CoNi3Ag2 in P2/m (on the lattice of CoNi3Cu2) was studied in AM05, where its theoretical electronic band gap equals 0.0 eV.
AgInSnO4 in I-4 was studied in DD-RSH-CAM+SOC, where its theoretical electronic band gap equals 3.2 eV.
Within HSE, CaC2N2Se2 in C2/c is found to have a theoretical electronic band gap of 4.1 eV.
Within GGA-PBEsol, K3Tl2InO6 in C2/m is found to have a theoretical electronic band gap of 1.2 eV.
SrNbNO2 in P4mm was studied in GGA-PBEsol, where its theoretical electronic band gap equals 1.0 eV. Experiment gives SrNbNO2 (alloy, I4/mcm) a band gap of 1.9 eV (optical absorption edge).
Within GW (G₀W₀@HSE06), RbC2N2Br in C2/m (-1.5% equibiaxial strain in (001)) is found to have a theoretical electronic band gap of 8.6 eV.
SnSi3 in P3m1 (-3% uniaxial strain along [0001], other dimensions held) was studied in r2SCANh (remark: doubtful), where its theoretical electronic band gap equals 0.5 eV.
Pd4Ag3 in I4/mmm (on the lattice of Au4Ag3) was studied in HISS, where its theoretical electronic band gap equals 0.0 eV.
TlNaTeBr4Cl2 in C2 (on the lattice of KNaTeBr4Cl2) was studied in HSE12, where its theoretical electronic band gap equals 3.0 eV.
RuAl7 in Cmmm was studied in HSE, where its theoretical electronic band gap equals 0.0 eV.
Cu2Ga2S3Se in Cm was studied in rVV10, where its theoretical electronic band gap equals 0.0 eV. Experiment gives CuGaS1.5Se0.5 (alloy, I-42d) a band gap of 2.29 eV (experimental value quoted from Samanta).
Ge4S2Se5Te in P3m1 was studied in HSE, where its theoretical electronic band gap equals 0.0 eV.
Zr3AuAl3Si2 in P-62m was studied in optB86b-vdW, where its theoretical electronic band gap equals 0.0 eV.
SrCd5Se6 in C2/m was studied in MS-B86bl, where its theoretical electronic band gap equals 0.8 eV.
MgLuY in I4mm (at the lattice parameters of MgLaY) was studied in HSE, where its theoretical electronic band gap equals 0.0 eV.
Within HSE, Ca2SnTe3 in Immm (uniaxially strained by -2% along [010]) is found to have a theoretical electronic band gap of 1.5 eV.